Simulation summary

Crystal & Space group & System & Functional & Remark & Result & observed \\
\hline
ordered Zn$_{0.5}$Cd$_{0.5}$Te & P-4m2 & - & PBEsol & without LO-TO splitting & highest zone-center phonon 173 cm-1 & - \\
rock salt barium sulphide & - & - & PBE & - & volume 33.4 Å³/atom & volume 32.58 Å³/atom (diffraction) \\
ordered AlP$_{0.5}$As$_{0.5}$ & P-4m2 & - & PBEsol & - & bulk modulus 79 GPa & - \\
CaAl2Se4 & I-4 & - & PET-OMAD-S+D3(BJ) (machine-learned potential) & - & lowest optical phonon at the zone centre (negative if imaginary) 83.33 cm⁻¹ & - \\
RuAl2 & P4/mmm & - & WC & - & volume 16.7 Å³/atom & - \\
HfZrNb2N4 & I-4m2 & - & PBEsol & - & elastic constant C33 677.7 GPa; elastic constant C44 85.23 GPa; Poisson's ratio (Hill average) 0.294; longitudinal speed of sound in a polycrystal 7.176 km/s; transverse speed of sound in a polycrystal 3.873 km/s; elastic Debye temperature 578.1 K & - \\
AlNaSi & P4/nmm & at 4 GPa & PBEsol & - & elastic constant C33 98.58 GPa; elastic constant C44 25.75 GPa; Poisson's ratio (Hill average) 0.323; longitudinal speed of sound in a polycrystal 6.354 km/s; transverse speed of sound in a polycrystal 3.251 km/s; elastic Debye temperature 406.9 K & AlNaSi (tetragonal anti-PbFCl type, P4/nmm) at ambient pressure: Debye temperature 385 K (calorimetric, low-temperature heat capacity) \\
β-SrCN2 & R-3m & -1.6% biaxial strain in the (0001) plane & LDA & - & hole mass (harmonic mean over directions) 0.762 m_e; energy relative to the unstrained cell 2.534 meV/atom; mean in-plane stress, positive in tension -1.588 GPa & - \\
C$_3$HfZr$_2$ & I4/mmm & - & PBEsol & - & density 8.750 g/cm³; mean distance to the nearest neighbour 2.314 Å; lattice constant a 3.287 Å; lattice constant c 13.95 Å; mean distance from the Zr site to its 6 nearest neighbours 2.327 Å & - \\
B1 magnesia & - & - & rev-vdW-DF2 & - & electron effective mass 0.34 m_e & - \\
Ge$_2$HfNb & P4/mmm & - & r2SCAN & - & bulk modulus 135 GPa & - \\
zinc blende beryllium selenide & - & - & GW (G0W0@PBE) & - & calculated band gap 3.74 eV & band gap 4.2 eV \\
cesium auride & Pm-3m & uniaxial strain ε = -3.6% along [001] & PBEsol & - & calculated band gap 0.70 eV & unstrained CsAu (Pm-3m): optical gap 2.6 eV (optical absorption) \\
cubic strontium fluoride & Fm-3m & -2.4% isotropic strain within the (001) plane & PET-OMat-S (machine-learned potential) & - & energy relative to the unstrained cell 7.911 meV/atom; mean in-plane stress, positive in tension -3.226 GPa & - \\
C$_2$SiW & P3m1 & - & PET-OMAD-S (machine-learned potential) & - & shear modulus (Hill average) 71.03 GPa; Young's modulus (Hill average) 192.9 GPa; elastic constant C11 339.5 GPa; elastic constant C12 143.6 GPa; elastic constant C13 161.2 GPa; elastic constant C33 448.1 GPa & - \\
Si$_2$VZr & P4/mmm & - & PBEsol & without LO-TO splitting & highest zone-center phonon 449 cm-1 & - \\